DFT results

Formula & Symmetry & System & observed & Method & Remark & Result \\
\hline
LaNi2GeN(100) surface & No. 63 & 7.3 Å film & - & r2SCAN & - & nearest-neighbor distance averaged over all atoms 2.081 Å; distance between the top and bottom atomic planes of the slab 5.676 Å; minimum distance between any two atoms 1.753 Å \\
In3Al2P4As & Imm2 & (010) surface, 8.1 Å film & - & r2SCAN+SOC & doubtful: it includes the strain energy of another functional's geometry & surface energy σ 0.79 J/m² \\
Ba2Pb(001) surface & No. 62 & 21.2 Å film & - & r2SCAN & - & WF 2.76 eV \\
MoB & - & (100) thin film, about 8 Å thick & - & PBEsol & - & DOS within ~0.2 eV of EF 0.633 states/eV per atom \\
SrPt2GaAl(100) surface & No. 119 & 6.3 Å film & - & WC & - & DOS within ~0.2 eV of EF 0.433 states/eV per atom \\
Ca2AgGa6Sn & C222 & Ba substituting for Ca, 1 in 6 & - & SOGGA11 & - & DOS within ~0.4 eV of EF 0.238 states/eV per atom \\
BaYAs & No. 139 & - & - & r2SCAN & - & length of lattice vector a 4.667 Å; unit-cell edge length c 17.23 Å; calculated density 5.330 g/cc; nearest-neighbor distance averaged over all atoms 3.203 Å; average distance d_avg from As to the 4 nearest atoms 3.061 Å \\
CsMoTeO6 & No. 149 & - & - & PBEsol & - & enthalpy of formation -1.64 eV atom⁻¹ \\
YSc2S3(10-10) surface & No. 164 & 9.6 Å film & - & r2SCAN & - & DOS within ~0.2 eV of EF 0.570 states/eV per atom \\
La3NiAl3Ge2 & P-62m & - & - & r2SCAN & - & enthalpy of formation -0.72 eV atom⁻¹ \\
Au3Sn2Sb & C2/c & (010) surface, 8.5 Å film & - & HSE06 & - & WF 4.48 eV \\
CaAuIn & Pnma & (100) surface, 7.3 Å film & - & PET-OMAD-S (machine-learned potential) & - & surface energy σ 0.79 J/m² \\
Sb3Te2Se2 & No. 12 & - & - & optB86b-vdW & - & DOS within ~0.4 eV of EF 0.381 states/eV per atom \\
stannite Cu2HgSnS4 & - & Ge atom occupying a Cu lattice site, 1 in 8 & - & PBEsol & - & calculated HOMO-LUMO gap 0.000 eV \\
SrCuSeF & No. 129 & S atom occupying a Se lattice site, 1 in 8 & SrCuSeF (P4/nmm): band gap 2.8 eV (film, UV-vis-NIR optical transmission) & DD-r2SCANH & - & calculated max. energy gap near EF 3.141 eV; calculated HOMO-LUMO gap 3.141 eV \\
Ga4PAsSb2 & Amm2 & neutral Ga interstitial, 32-atom cell, from the pure elements & - & r2SCAN+D4 & - & E_f 2.28 eV \\
CoNi(010) surface & No. 62 & 7.9 Å film & - & PBEsol & - & total magnetic moment per atom 1.22 Bohr magnetons per atom \\
monoclinic wolframite ScNbO4 & - & Y atom occupying a Nb lattice site, 1 in 4 & - & PBEsol+SOC & - & net magnetic moment of the simulation cell (spin only) 1.999 Bohr magnetons; highest spin magnetic moment among all atomic sites 0.257 Bohr magnetons; maximum on-site orbital magnetic moment (absolute value) 0.002 Bohr magnetons \\
Fe2Si & No. 164 & - & - & PBEsol+DMFT & - & largest paramagnetic-state d-shell local moment at long times 2.296 Bohr magnetons; maximum short-time (τ = 0) d-shell moment 2.570 Bohr magnetons \\
Mg4In3Ga & No. 123 & - & - & PBEsol & - & atomic volume 21.5 Å³ per atom \\
CaMnF6 & No. 148 & neutral Mn self-interstitial, 32-atom cell & - & vdW-DF-cx & - & net magnetic moment of the simulation cell (spin only) 19 Bohr magnetons; highest spin magnetic moment among all atomic sites 4.382 Bohr magnetons \\
CdPbO3(0001) surface & No. 148 & 10.0 Å film & - & r2SCAN & - & surface energy σ 0.70 J/m² \\
Sc4Ru2ZnGa(11-20) surface & No. 166 & 9.1 Å film & - & HSE06 & - & WF 3.76 eV \\
ZrSnS4 & Imma & - & - & mBJ & - & reciprocal of the direction-averaged inverse hole effective mass 0.917 m₀ \\
CdSbP(100) surface & No. 5 & 8.8 Å film & - & HISS & - & calculated Eg^dir 1.349 eV \\
AuInTe2(001) surface & No. 121 & 20.7 Å film & - & LDA & doubtful: the cell may not be fully relaxed & E_vac − E_CBM 4.67 eV \\
NaIrS2(11-20) surface & No. 164 & 3.6 Å film & - & LDA & - & WF 4.75 eV \\
In2AlN2As & No. 156 & Se atom occupying an As lattice site, 1 in 4 & - & LDA & - & DOS within ~0.4 eV of EF 0.074 states/eV per atom \\
Mg2Cd3S3Te2 & No. 8 & Bi atom occupying a S lattice site (site 2 of 3), 1 in 9 & - & r2SCAN & - & calculated max. energy gap near EF 0.862 eV; calculated HOMO-LUMO gap 0.000 eV \\
Cu2Al3 & No. 164 & Pb atom occupying a Cu lattice site, 1 in 12 & - & r2SCAN & - & substitution energy E_sub 3.68 eV \\
Nb4Ni(010) surface & No. 69 & 4.3 Å film & - & r2SCAN & - & DOS within ~0.2 eV of EF 1.178 states/eV per atom \\
WNi3Zn2 & P4/mmm & (110) surface, 3.8 Å film & - & PBEsol & - & WF 4.52 eV \\